Computed values

According to PBE+D3(BJ), AlBP2 [P-6m2] (at 4.5 GPa) has a N(E) within ~0.4 eV of EF of 0.288 states/eV per atom.
At the LDA level, ordered TlCl0.5I0.5 [Amm2] shows a volume of 32.1 A^3/atom.
According to PBE, InGaAlP3 [Imm2] has a lattice parameter a of 3.988 Å, a b-axis lattice constant of 3.994 Å, a lattice constant c of 17.02 Å, a theoretical density of 3.730 g/cm3 and a mean NN distance of 2.422 Å.
According to EAM (force field), B2 MgAu ((111) plane strained biaxially by +1.5%) has a lowest zone-centre optic mode frequency (negative when imaginary) of 235.4 1/cm.
According to PBEsol, B1 vanadium carbide has a theoretical density of 5.992 g/cm3, a mean NN distance of 2.059 Å, a lattice parameter a of 4.117 Å and an average distance from the V site to its 6 nearest neighbors of 2.059 Å. Experiment gives it a density of 5.77 g/cm³ (specific gravity) and a = 4.182 Å (NaCl type).
At the Tersoff (force field) level, C2Si [P3m1] (-3.6% biaxial strain parallel to (0001), zero out-of-plane strain) shows a lowest zone-centre optic mode frequency (negative when imaginary) of 252.8 1/cm.
According to SevenNet-0 (machine-learned potential), ordered Hf0.5Ti0.5O2 [I41md] ((001) plane strained biaxially by +2.25%) has an energy relative to the unstrained structure of 10.76 meV atom⁻¹ and an average in-plane stress (σxx + σyy)/2 (tensile > 0) of 6.289 GPa.
According to GFN1-xTB (tight binding), GaAl2P3 [I-4m2] has a volume of 21.8 A^3/atom.
At the PBEsol level, Y2O2Se [I4/mmm] (at 6 GPa) shows a calculated direct band gap of 2.527 eV.
According to PBEsol, HfSn3O8 [Pmmm] has a lattice parameter a of 3.545 Å, a b-axis lattice constant of 5.075 Å, a lattice constant c of 7.266 Å, a theoretical density of 8.418 g/cm3 and a mean NN distance of 2.183 Å.
According to r2SCAN, TaNb5As3P3 [Cm] ([010]–[001] shear strain: +3.6%) has a N(E) within ~0.4 eV of EF of 0.244 states/eV per atom, an energy relative to the unstrained structure of 12.07 meV atom⁻¹ and a shearing stress (τ) of 6.425 GPa.
According to revPBE, MnTiN2 [P63/mmc] (remark: not the ground state) has a magnetic moment of 0.60 Bohr magnetons per atom.
At the PBEsol+D3 level, a free-standing 2D crystal of gallium selenide (GaSe) shows an in-plane ⟨Y2D⟩ of 71.93 N/m.
According to rev-vdW-DF2, Sb4NBr [P3m1] (on the lattice of Sb4NI) has a calculated bandgap of 0.00 eV.
At the HSE06@PBE level, WSeTe [P-3m1] ((0001) plane strained biaxially by -1%) shows a calculated bandgap of 1.10 eV.
According to rev-vdW-DF2, WSTe [R3m] has a volume of 21.7 A^3/atom.
At the r2SCAN level, Ge2Ga2S5 [P-3m1] shows a calculated bandgap of 0.00 eV.
At the PBE level, WO3 [Pm-3m] (+0.5% biaxial strain in the (001) plane) shows a volume of 14.2 A^3/atom. In experiments on unstrained WO3 (P21/c), the volume is 13.24 Å³/atom (diffraction).
At the PBEsol level, FeGe2 [Fmmm] (+1.5% shear strain between [100] and [001]) (remark: doubtful) shows an energy relative to the unstrained structure of 0.711 meV atom⁻¹.
At the PBEsol level, tetragonal zircon BiVO4 [I41/amd] (at 3 GPa) shows a lowest zone-centre optic mode frequency (negative when imaginary) of 40.55 1/cm, an ε∞ (isotropic average) of 5.908, a n_avg (long-wavelength limit, mean over directions) of 2.431 and an optical anisotropy Δn (ne − no) of 0.367. In experiments on BiVO4 (phase not stated) at ambient pressure, the refractive index is 2.45 (at 670 nm, mean index).
According to PBEsol, cubic STO [Pm-3m] ((001) plane strained biaxially by +3%) has a theoretical density of 4.936 g/cm3, a mean NN distance of 2.124 Å, a shortest Sr–neighbor distance in the first coordination shell of 2.775 Å, a maximum distance from Sr to its first-shell neighbors of 2.837 Å and a strain perpendicular to the (001) plane of -1.598 %. Measurements on unstrained SrTiO3 (Pm-3m) find a density of 5.123 g/cm³ (298 K).
At the PBE+D3(BJ) level, Hf2SSe3 [P3m1] shows a Hill shear modulus of 27.30 GPa, a polycrystalline Young's modulus (Hill) of 66.00 GPa, an elastic constant C11 of 127.6 GPa, an elastic constant C12 of 24.87 GPa and an elastic constant C13 of 8.96 GPa.
According to PBE, NaGdO2 [I41/amd] ((001) plane strained biaxially by +2%) has a magnetic moment of 1.75 Bohr magnetons per atom.
At the PW91 level, AgAl [R-3m] (CuPt-type starting geometry) (remark: doubtful) shows a mean magnitude of the group velocity on the Fermi surface of 9.266 10⁵ m/s.